Computed values

When TeSe(100) (space group P1) is calculated with r2SCAN+rVV10, the γ_surf is 0.25 J m-2. We ran r²SCAN on Sr3NdF9 (space group P4mm) and found that its V/N is 14.8 Å3/atom. We ran HSE on Rb10Cu2Cd3Sn3Sb2 (space group Cmcm) and found that its calculated band gap Eg is 0.68 eV. When the (110) surface of Tl3VSe4 (space group I-43m) is calculated with r²SCAN (remark: may be polar), the γ_surf is 0.44 J m-2. When Be3TeSe2 (space group P31) (temperature: 300) is calculated with r2SCAN+rVV10, the c-axis κ_lat at room temperature from first-principles Boltzmann transport (r²SCAN) is 36.60 W m-1 K-1. We ran Boltzmann equation in r2SCAN on Li2MgNbO2F3 (space group Imm2) (temperature: 300) and found that its average κL at room temperature (BTE, r2SCAN) is 4.79 W m-1 K-1, its lattice thermal conductivity along the least conductive direction at room temperature (r2SCAN) is 1.63 W m-1 K-1, its κph anisotropy (most conductive over least conductive direction) at room temperature in r2SCAN is 4.8, its mean relative phonon linewidth at room temperature (r2SCAN) is 3.0 % and its wave-like tunneling fraction of the lattice thermal conductivity at room temperature from the Boltzmann transport equation with r2SCAN is 13.71 %. When MoTc4Si3 (space group C2/m) is calculated with r²SCAN, the ρ_calc is 8.81 g/cm^3, the energy above the convex hull of competing phases is 30 meV atom⁻¹, the cohesive energy of the solid is 6.00 eV per atom and the DOS at EF is 0.86 per eV per atom. When Re4PS8Br2 (space group P-1) is calculated with vdW-DF-cx, the ρ_calc is 6.05 g/cm^3 and the energy above the convex hull of competing phases is 18 meV atom⁻¹. We ran r2SCAN+U on Li6CrF8 (space group I4/mmm) and found that its V/N is 9.3 Å3/atom. We ran r²SCAN on Nb2O3F3 (space group I213) and found that its spin polarization of the current (negative for minority spin) is 100 %, its minimum plasma energy ħω_p over all directions is 2.24 eV, its max. eigenvalue of the ωp tensor is 2.24 eV, its resistivity scaling figure of merit ρ0 × λ is 40.1 10⁻¹⁶ Ω m², its minimum ρλ over the transport axes is 40.1 10⁻¹⁶ Ω m² and its ρ × λ (worst-case axis) is 40.1 10⁻¹⁶ Ω m². When MnSe (space group P63mc) is calculated with HSE, the calculated minimum direct energy gap is 3.23 eV, the ρ_calc is 4.30 g/cm^3 and the energy above the convex hull of competing phases is -279 meV atom⁻¹. Experiment gives MnSe (P63mc) a band gap of 3.5 eV (nanostructure, optical gap). Experiment gives MnSe (cubic, Fm-3m) a density of 5.45 g/cm³ (298 K). We ran HSE on TiGe7O16 (space group Cmmm) and found that its calculated band gap Eg is 3.91 eV. We ran r²SCAN on Rb2GaAlSn4 (space group Cc) and found that its ρ_calc is 5.01 g/cm^3, its energy above the convex hull of competing phases is 72 meV atom⁻¹ and its cohesive energy of the solid is 2.79 eV per atom. When Ba3Sn2SbO9 (space group P-3m1) is calculated with r²SCAN, the E_f is -2.37 eV per atom. When 2H-BaMnO3 (space group P63/mmc) is calculated with r2SCAN+U, the maximum on-site magnetic moment is 2.54 μ_B, the magnetisation μ0M is 0.00 T and the energy advantage of parallel spin alignment over the best alternative arrangement is -106 meV per magnetic atom. In the lab, it shows an ordered moment of 1.31 μB (for Mn, 1.7 K, neutron powder diffraction). We ran strained cells' levels (r2SCAN, without spin-orbit coupling) on LiNbO3-type ZnSnO3 (space group R3c) (temperature: 300, bands: hse06, carriers: electrons, doping: 19) and found that its conduction-band deformation potential is 8.1 eV. We ran r²SCAN on BaLa2Th(BO3)4 (space group P-1) and found that its incompressibility is 101 GPa. When V3Cr3Al2 (space group Ia-3d) is calculated with r2SCAN, at 300 K with vibrations, the r2SCAN volume at room temperature including vibrational effects is 13.83 Å3/atom. When CaDy3CrMn3B16 (space group Pm) is calculated with r²SCAN, the V/N is 9.7 Å3/atom. We ran r²SCAN on the (001) surface of HfTi4N5 (space group I4/m) and found that its γ_surf is 1.49 J m-2. When BaTiF6 (space group R-3m) is calculated with r2SCAN+rVV10, the incompressibility is 64 GPa. When CaInSn (space group P63/mmc) is calculated with GGA-PBEsol, the V/N is 27.7 Å3/atom. When Ga2Te5(100) (space group I4/m) is calculated with r2SCAN+rVV10, the γ_surf is 0.33 J m-2. When Ga2AlAs3(11-22) (space group P3m1) is calculated with r²SCAN, the γ_surf is 0.91 J m-2.